Simulation summary

Calculations on a 2D slab of ordered ZrS$_{0.25}$Se$_{1.75}$ (+3% biaxial strain in its plane) with r²SCAN yield a strain energy of 18.93 meV per atom and a mean normal membrane stress (tension positive) of 2.282 N/m. Calculations on trigonal Zn$_{3}$SeTe$_{2}$ (P3m1, No. 156) with HSE06@PBE yield a computed energy band gap of 1.32 eV. With PET-OMat-S (machine-learned potential), we obtain for trigonal Ge$_{2}$SbAsTe$_{5}$ (P3m1, No. 156) (remark: doubtful: it includes the strain energy of another functional's geometry) a ΔH$_{f}$ of -0.07 eV/atom. With PBEsol, we obtain for cubic ordered Ta$_{0.25}$Nb$_{0.75}$ (Fm-3m, No. 225) an electronic DOS in a window of about ±0.2 eV centered on the Fermi energy of 1.455 states/eV per atom and a Fermi velocity averaged over the Fermi surface of 5.378 10⁵ m/s. Calculations on AgCrF3 (I4/mcm) with PBEsol yield a mass density of 5.649 g/cc, a mean nearest-neighbour distance of 2.133 Å, a lattice parameter a of 5.602 Å, a cell length c of 8.124 Å and an average Ag-site bond length (12 nearest neighbors) of 2.836 Å. With r²SCAN, we obtain for a 2D slab of PtAsF (remark: doubtful) an IP of 6.33 eV. Calculations on trigonal TaWS$_{2}$Se$_{2}$ (P3m1, No. 156) (+1% biaxial strain in the (0001) plane) with LDA yield an electronic DOS in a window of about ±0.4 eV centered on the Fermi energy of 0.342 states/eV per atom. With PBE, we obtain for cubic PbNbO$_{3}$ (Pm-3m, No. 221) (on the lattice of BaNbO3) an electronic DOS in a window of about ±0.2 eV centered on the Fermi energy of 0.418 states/eV per atom. Calculations on monoclinic K$_{2}$Fe$_{2}$ZnO$_{4}$ (C2/c, No. 15) with PBE+U yield a maximum local spin moment of 3.650 μ_B. With GFN1-xTB (tight binding), we obtain for trigonal In$_{3}$AlP$_{3}$As (P3m1, No. 156) (+1.5% uniaxial strain along [0001], other dimensions held) a strain energy of 2.195 meV per atom and an axial stress under uniaxial loading (tensile positive) of 1.828 GPa. With PBEsol, we obtain for a sheet of Sb2S3 (+2.4% uniaxial strain along a shortest lattice vector) a mean nearest-neighbour distance of 2.688 Å, a height difference Δz between the highest and lowest atoms of 6.412 Å, a shortest S–neighbor distance in the first coordination shell of 2.641 Å, a maximum distance from S to its first-shell neighbors of 2.875 Å and an in-plane strain perpendicular to the loading direction of -0.707 %. With PBEsol, we obtain for monoclinic Sc$_{5}$In$_{2}$GaN$_{8}$ (Cm, No. 8) a computed energy band gap of 1.02 eV. Calculations on orthorhombic TlGaAlP$_{3}$ (Imm2, No. 44) with MACE-MPA-0 (machine-learned potential) yield an atomic volume of 22.9 A^3/atom. With SCAN, we obtain for tetragonal ordered Hf$_{0.5}$Zr$_{0.5}$O$_{2}$ (P-4m2, No. 115) (+3% uniaxial strain along [110]) an electron effective mass m* of 0.85 m_0. With PBE, we obtain for tetragonal Pb$_{3}$ZrTi$_{2}$O$_{9}$ (P4mm, No. 99) (+1.5% biaxial strain in the (001) plane) an atomic volume of 14.1 A^3/atom. With PBE, we obtain for cubic Si$_{3}$Sb$_{4}$ (Fd-3m, No. 227) (remark: doubtful: it includes the strain energy of another functional's geometry) a ΔH$_{f}$ of 0.38 eV/atom. With optB88-vdW, we obtain for monoclinic OsIrSe$_{4}$ (P2/m, No. 10) an electronic DOS in a window of about ±0.2 eV centered on the Fermi energy of 1.004 states/eV per atom. Measurements on CdSiO3 (phase not stated) find a formation enthalpy of -1189 kJ/mol (298 K). With PBEsol, we obtain for rhombohedral cadmium metasilicate (R32, No. 155) a ΔH$_{f}$ of -1.92 eV/atom. When V (Im-3m) at ambient pressure is measured, the volume is 13.85 Å³/atom (300 K, diffraction). Calculations on cubic vanadium (Im-3m, No. 229) (at 7.5 GPa) with EAM (force field) yield an atomic volume of 13.4 A^3/atom. In the lab, In2O3 (R-3c) shows a band gap of 3.0 eV (corundum type, approximate). Calculations on corundum-type In2O3 (R-3c) with PBEsol yield a computed energy band gap of 1.16 eV. Measurements on InSe (γ, R3m) find a hole mass of 0.17 m_e (along c, photoluminescence). With PBE+D3(BJ), we obtain for monoclinic InSe (C2/m) a direction-averaged hole mass m$_{h}$ (harmonic mean) of 0.230 m_0. With GFN1-xTB (tight binding), we obtain for monoclinic GaAl$_{2}$P$_{3}$ (Cc, No. 9) an atomic volume of 21.8 A^3/atom. With PBE, we obtain for tetragonal ordered Mo$_{0.5}$W$_{0.5}$S$_{3}$ (P4mm, No. 99) an electronic DOS in a window of about ±0.2 eV centered on the Fermi energy of 0.268 states/eV per atom. With r²SCAN, we obtain for ThCu2Si2 (P4/nmm) a ΔH$_{f}$ of -0.56 eV/atom. Experimentally, Sr2PbO4 (Pbam) has a band gap of 1.75 eV (orthorhombic Pbam, powder, 300 K, UV-Vis diffuse reflectance). Calculations on orthorhombic strontium orthoplumbate (Pbam, No. 55) with RPBE yield a computed smallest direct gap of 1.214 eV. With PBE, we obtain for a 2D slab of TiSSe a conduction band minimum below the vacuum level of 5.67 eV. Calculations on CoAgCuPd (P3m1) with PBEsol yield a lattice parameter a of 4.814 Å, a cell length c of 8.849 Å, a mass density of 9.445 g/cc, a mean nearest-neighbour distance of 2.499 Å, a shortest Co–neighbor distance in the first coordination shell of 2.399 Å and a maximum distance from Co to its first-shell neighbors of 2.704 Å. With PBEsol, we obtain for α-Sn (Fd-3m) an electronic DOS in a window of about ±0.2 eV centered on the Fermi energy of 0.095 states/eV per atom. Calculations on rocksalt titanium mononitride (Fm-3m, No. 225) (-0.75% uniaxial strain along [110]) with MEAM (force field) (remark: without LO-TO splitting) yield a highest phonon wavenumber at q = 0 (without LO–TO splitting) of 482 cm^-1. With Stillinger-Weber (force field), we obtain for a sheet of MoSSe (+0.5% biaxial strain in its plane) a frequency of the lowest Γ-point optical mode (negative values denote imaginary frequencies) of 201.4 cm^-1. With GW (G₀W₀@PBE), we obtain for cubic ordered Sn$_{0.5}$Si$_{0.5}$O$_{2}$ (F-43m, No. 216) a computed energy band gap of 5.69 eV. With MEAM (force field), we obtain for α-magnesium metal (at 4 GPa) a frequency of the lowest Γ-point optical mode (negative values denote imaginary frequencies) of 150.3 cm^-1.